CuIr₇ [Fm-3m] by HISS+SOC -> DOS within ~0.2 eV of EF 0.638 states/eV per atom
BaBe2ZnB2O6F2 [P-3] by r²SCAN -> CBM effective mass 0.59 mₑ
Pb₂Cd₂SSe₃ [Cm], at a pressure of 3 GPa by r²SCAN (remark: doubtful) -> CBM effective mass 0.21 mₑ
Pd₈Te [I4/mmm], +0.75% uniaxial strain parallel to [110] by r²SCAN -> V/N 16 A^3/atom
Si₃Ge₅ [R3m], +3% biaxial strain parallel to (0001) by Tersoff (force field) -> E(ε) − E(0) 22.52 meV per atom, average in-plane normal stress (+ tensile, − compressive) 5.309 GPa
BaFeO₂H [P4/mmm], parallel spins by MS-B86bl -> calculated band gap 0.0 eV
Sn₂Zn₃Se₂Te₃ [C2/m] by PET-OMAD-S (machine-learned potential) -> arithmetic mean of the Voigt and Reuss shear moduli 22.81 GPa, modulus of elasticity (Hill average) 59.59 GPa, Poisson's ratio (Voigt–Reuss–Hill average) 0.306, longitudinal sound velocity vl (polycrystalline) 3.483 km s⁻¹, isotropic aggregate VS 1.842 km s⁻¹, θD from the mean sound velocity 212.3 K
RbLiRhF6 [P312] by SevenNet-0 (machine-learned potential) -> C44 10.97 GPa, Poisson's ratio (Voigt–Reuss–Hill average) 0.319, longitudinal sound velocity vl (polycrystalline) 3.432 km s⁻¹, isotropic aggregate VS 1.771 km s⁻¹, θD from the mean sound velocity 230.3 K
SrSbAsO6 [P312] by SevenNet-l3i5 (machine-learned potential) -> heat of formation -1.8 eV per atom
gamma-ZrH [P42/mmc], -0.8% biaxial strain in the (001) plane by r²SCAN -> V/N 13 A^3/atom; vs measured: unstrained ZrH (P42/mmc): volume = 13.01 Å³/atom (diffraction)
ZrMnNi₆ [P4/mmm] by GGA-PBEsol -> K0 197 GPa
Ru2In3Pb [Pmna] by r²SCAN+SOC -> DOS within ~0.4 eV of EF 0.547 states/eV per atom, ΔE relative to the Fmmm configuration 2.662 meV per atom